rock-salt NaBr, +1.2% biaxial strain in the (001) plane / GW (G₀W₀@LDA) / theoretical smallest direct gap: 6.435 eV; vs lab value: unstrained NaBr (Fm-3m): band gap 7.1 eV
SnTl2Cl6 (Fm-3m), -3.6% biaxial strain in the (001) plane / GW (G₀W₀@PBE) / theoretical smallest direct gap: 4.131 eV
MgZn5O6 (P31m), +2% biaxial strain in the (10-10) plane, other dimensions held / DFT-LDA / theoretical smallest direct gap: 1.235 eV
Mg2SSe (P3m1), at 6 GPa / HSE06@PBE / theoretical smallest direct gap: 4.157 eV